DFT results

- C2H4O2SSe (space group Pc): r2SCAN+D3(BJ) orientationally averaged effective hole mass (harmonic average) 1.620 m_0
- HfZr2Pd4As4 (space group Pm), +2.25% uniaxial strain along [001], other dimensions held: mBEEF (remark: doubtful: the average over energy may be far from the value at the Fermi level itself, and can even change the other way) electronic DOS in a window of about ±0.4 eV centered on the Fermi energy 0.214 states/eV per atom
- Bi₂CN₂O₂ (space group P-3m1): PBEsol+SOC electron effective mass m* 1.23 m_0
- Ge₅Si₁₀C (space group P3m1): vdW-DF2 electronic DOS in a window of about ±0.4 eV centered on the Fermi energy 0.060 states/eV per atom
- ordered NiWSi₁.₅Ge₀.₅ (space group P4mm): N12-SX calculated Eg 0.0 eV
- Hf4Zr2FeAs2 (space group Amm2), -3% uniaxial strain along [010], other dimensions held: SOGGA electronic DOS in a window of about ±0.2 eV centered on the Fermi energy 0.880 states/eV per atom, elastic strain energy 13.47 meV atom⁻¹, uniaxial tensile stress (negative in compression) -7.842 GPa
- HfRuSi (hafnium ruthenium silicide) (space group Pnma): r2SCAN formation energy from the elements -1.0 eV/atom
- LaY₅Sb₆ (lanthanum yttrium antimonide) (space group C2/m), +1.5% shear strain between [100] and [010]: r2SCAN electronic DOS in a window of about ±0.4 eV centered on the Fermi energy 0.123 states/eV per atom, elastic strain energy 0.828 meV atom⁻¹, shearing stress (τ) 0.576 GPa
- LaRuPbSi (lanthanum ruthenium lead silicide) (space group P2₁/m), +2% uniaxial strain along [010], other dimensions held: PBEsol electronic DOS in a window of about ±0.2 eV centered on the Fermi energy 0.425 states/eV per atom, elastic strain energy 4.407 meV atom⁻¹, uniaxial tensile stress (negative in compression) 3.200 GPa
- C4H20B4Br2N2O6 (space group P-1), at 3 GPa: HISS+SOC calculated Eg 5.5 eV
- Tl₅AgO₂Te (space group P4/mmm): MACE-MPA-0 (machine-learned potential) atomic volume 31 A^3/atom
- CuHg₂AlTe₄ (copper mercury aluminum telluride) (space group Pmn2₁), -3% uniaxial strain along [100]: HSE06 photon energy at which the absorption coefficient reaches 10 μm⁻¹ 2.221 eV, reflectivity R(λ = 589 nm) 31.91 %, refractive index n (λ = 589 nm) 3.556, extinction coefficient κ (λ = 589 nm) 0.363, refractive index n (λ = 193 nm) 1.849, extinction coefficient κ (λ = 193 nm) 2.300
- Co-Ag compound Co₅Ag₃ (space group Pmm2): PET-OMat-S (machine-learned potential) atomic volume 14 A^3/atom
- tetragonal PbTiO3 (space group P4mm), +0.75% shear strain between [110] and [001]: r2SCAN (remark: doubtful) electron effective mass m* 0.99 m_0
- Sr2LaRuO6 (space group P-1): WC largest atomic spin magnetic moment 1.517 Bohr magnetons
- C8H12S4 (space group P-1), at 1 GPa: r2SCAN+D3(BJ) atomic volume 10 A^3/atom
- Al₂Ga₅N₄As₃ (space group Imm2): rev-vdW-DF2 atomic volume 16 A^3/atom
- FeBi2 (space group I4/mcm), spins up-down-up-down: LDA electronic DOS in a window of about ±0.4 eV centered on the Fermi energy 1.176 states/eV per atom, largest atomic spin magnetic moment 2.283 Bohr magnetons
- Cr-Mn-Pt compound CrMnPt₆ (space group P4/mmm), -2% biaxial strain in the (110) plane: PBEsol magnetic moment per atom 0.8 Bohr magnetons per atom
- Cs2AuBi (space group Cmcm), -3% biaxial strain in the (100) plane: HSE06 longest Bi–neighbour distance in the first coordination sphere 2.734 angstrom, out-of-plane strain ε⊥ for the (100) orientation 1.731 %
- CdSe (space group P63/mmc): HSE06 atomic volume 23 A^3/atom; vs experiment: CdSe (P63mc): volume 28.05 Å³/atom (diffraction)
- Pt-Ni compound Pt₅Ni (space group P4/mmm), spins alternating (100) planes: LDA electronic DOS in a window of about ±0.4 eV centered on the Fermi energy 1.572 states/eV per atom, spin polarization near EF -3.46 %, largest atomic spin magnetic moment 0.193 Bohr magnetons
- ordered AuN₂Te₀.₅Se₀.₅ (space group P-1), P-1 order with 100% unlike pairs: r2SCAN+D3(BJ) (remark: doubtful) orientationally averaged effective hole mass (harmonic average) 1.911 m_0
- BaLiSeF (space group P4/nmm): r2SCAN atomic volume 21 A^3/atom